DFT results

rock salt potassium bromide by DFT (PBEsol) (remark: without LO-TO splitting) -> ω$_{max}$(Γ) 115 cm-1 [expt.: KBr (Fm-3m): highest zone-centre phonon = 115 cm⁻¹ (film, far-infrared transmission)]
Ni3Si (Pm-3m), +1.6% uniaxial strain along [111], other dimensions held by GFN1-xTB (tight binding) (remark: without LO-TO splitting) -> ω$_{max}$(Γ) 156 cm-1
L10 PtZn (P4/mmm) by DFT (PBEsol) (remark: without LO-TO splitting) -> ω$_{max}$(Γ) 206 cm-1
Ta$_{2}$NbCN$_{2}$ (P$\bar{6}$m2) by DFT (PBEsol) (remark: without LO-TO splitting) -> ω$_{max}$(Γ) 691 cm-1
rock-salt TiN (Fm-3m), -3.6% uniaxial strain along [110], other dimensions held by DFT (r2SCAN) (remark: without LO-TO splitting) -> ω$_{max}$(Γ) 584 cm-1
B2 GaRu (Pm-3m) by DFT (PBEsol) (remark: without LO-TO splitting) -> ω$_{max}$(Γ) 223 cm-1
TaTiN$_{2}$ (P$\bar{3}$m1) by DFT (r2SCAN) (remark: without LO-TO splitting) -> ω$_{max}$(Γ) 517 cm-1
HfIr3 (Pm-3m), +2.4% biaxial strain in the (001) plane, other dimensions held by DFT (PBEsol) (remark: without LO-TO splitting) -> ω$_{max}$(Γ) 157 cm-1
ZrWC2 (P-6m2) by PET-OMAD-S (machine-learned potential) (remark: without LO-TO splitting) -> ω$_{max}$(Γ) 743 cm-1
WGeSi (I4mm) by DFT (PBEsol) (remark: without LO-TO splitting) -> ω$_{max}$(Γ) 370 cm-1
hcp elemental silver (P6$_{3}$/mmc) by EAM (force field) (remark: without LO-TO splitting) -> ω$_{max}$(Γ) 166 cm-1
Ruddlesden-Popper Sr2TiO4 (I4/mmm), -2% biaxial strain in the (001) plane by DFT (PBEsol) (remark: without LO-TO splitting) -> ω$_{max}$(Γ) 612 cm-1 [expt.: unstrained Sr2TiO4 (I4/mmm): highest zone-centre phonon = 578 cm⁻¹ (powder, Raman)]